Calculated properties

Formula; Symmetry; Case; measured; Method; Remark; Result
silver niobate (AgNbO3); P4/mbm, tetragonal; -; AgNbO3 (Pbcm): band gap 2.8 eV (polycrystal, UV-vis absorption); HSE06@PBE; -; theoretical smallest direct gap 2.813 eV
Be5Fe2Al4; C2/m; -3.6% biaxial strain in the (001) plane, other dimensions held; -; GGA-PBE; -; "density of states N(E) averaged over approximately E_F ± 0.4 eV 0.361 states/eV per atom; mean in-plane stress σ_∥ (positive = tensile) -14.55 GPa"
Li2GdIn; Fm-3m; -; -; PET-OMat-S (machine-learned potential); -; atomic volume 21 Å³/atom
LaAuO2; P-6m2, hexagonal; -; -; rSCAN; -; "Fermi-level density of states 0.279 states/eV per atom; ⟨v_F⟩ 3.184 10⁵ m/s"
W2MoN3; P-6m2, hexagonal; -; -; GGA-PBEsol; -; "density of states N(E) averaged over approximately E_F ± 0.2 eV 0.524 states/eV per atom; G_Hill 171.9 GPa; Young's modulus (Voigt–Reuss–Hill average) 448.9 GPa; elastic stiffness coefficient c11 674.9 GPa; elastic stiffness coefficient c12 197.4 GPa; elastic stiffness coefficient c13 251.3 GPa"
Si2CGe; R3m, rhombohedral; -; -; LDA; -; "Fermi-level density of states 0.215 states/eV per atom; ⟨v_F⟩ 8.096 10⁵ m/s"
lanthanum copper oxyselenide (LaCuOSe); P4/nmm, tetragonal; -1.5% biaxial strain in the (110) plane; unstrained LaCuOSe (P4/nmm): a = 4.066, c = 8.812 Å; GGA-PBEsol; -; "unit-cell parameter a 4.012 Å; c lattice constant 8.513 Å; crystal density 7.210 g/cm3; mean nearest-neighbour distance 2.412 Å; minimum distance from Se to its nearest neighbors 2.473 Å; maximum first-shell bond length around selenium 2.473 Å"
YGa3; Pm-3m; -; -; GGA-PBEsol; -; bulk modulus B_0 76 GPa
MgHgCl4; P-4m2, tetragonal; -; -; r²SCAN+D3(BJ); doubtful: it includes the strain energy of another functional's geometry; formation enthalpy -1.4 eV/atom
Cd2Al3InSe8; C2; -; -; HSE06@PBE; -; theoretical smallest direct gap 2.566 eV
Co2Au3In3; P3m1; +3% uniaxial strain along [0001], other dimensions held; -; LDA; doubtful; strain energy 5.862 meV atom⁻¹
CuRh2O4; Fd-3m; -; -; GGA-PBEsol; -; "unit-cell parameter a 8.475 Å; crystal density 7.274 g/cm3; mean nearest-neighbour distance 2.005 Å"